DFT results

r²SCAN run on Nb [Im-3m], Pb substituting for Nb, 1 in 32 (remark: doubtful) finished: substitution energy = 0.06 eV
RPBE run on V2AlC MAX phase [P63/mmc], Mo substituting for V, 1 in 16 finished: DOS within ~0.4 eV of EF = 0.550 states/eV per atom
PBE run on wurtzite CdTe [P63mc], (10-10) surface, 16.2 Å film finished: calculated minimum vertical band gap = 1.074 eV [lab value: CdTe (P63mc): band gap 1.47 eV (film, UV-Vis absorption)]
PBEsol run on MgFe2O4 (magnesium ferrite) [No. 141], neutral magnesium-on-iron antisite defect, 28-atom host supercell, chemical potentials taken from the elemental phases finished: ΔEf = -3.26 eV
MACE-MPA-0 (machine-learned potential) run on NiAl (nickel monoaluminide) [No. 166], (10-10) surface plane, 6.3 Å slab finished: surface energy σ = 1.40 J/m^2
PBEsol run on Ga2Al2As3Sb [R3m] finished: shear modulus (VRH average) = 36.38 GPa, Young's modulus (Voigt–Reuss–Hill average) = 92.01 GPa, second-order elastic constant C11 = 119.3 GPa, second-order elastic constant C12 = 42.72 GPa, second-order elastic constant C13 = 32.96 GPa, second-order elastic constant C33 = 130.6 GPa
PBEsol run on GaB2AsSb2 [No. 156] finished: DOS within ~0.4 eV of EF = 0.158 states/eV per atom
r²SCAN run on SnTe5, two-dimensional crystal finished: vacuum work function = 5.01 eV